Computed values

compound  space group  system  theory  volume [Å³ per atom]  observed
hexagonal niobium diselenide  P6$_3$mc  +0.5% uniaxial strain along [11-20]  rev-vdW-DF2  21.7  unstrained NbSe2 (P-6m2): volume = 22.24 Å³/atom (diffraction)
monoclinic NbOBrI$_2$  C2/m  +1% biaxial strain in the (010) plane  rev-vdW-DF2  29.7  -
orthorhombic In$_3$B$_2$As$_5$  Imm2  +1.5% biaxial strain in the (100) plane  PET-OMAD-S (machine-learned potential)  21.8  -
monoclinic gold trichloride  P2$_1$/c  at 4 GPa  r²SCAN+D3(BJ)  21.9  AuCl3 (P21/c) at ambient pressure: volume = 26.81 Å³/atom (diffraction)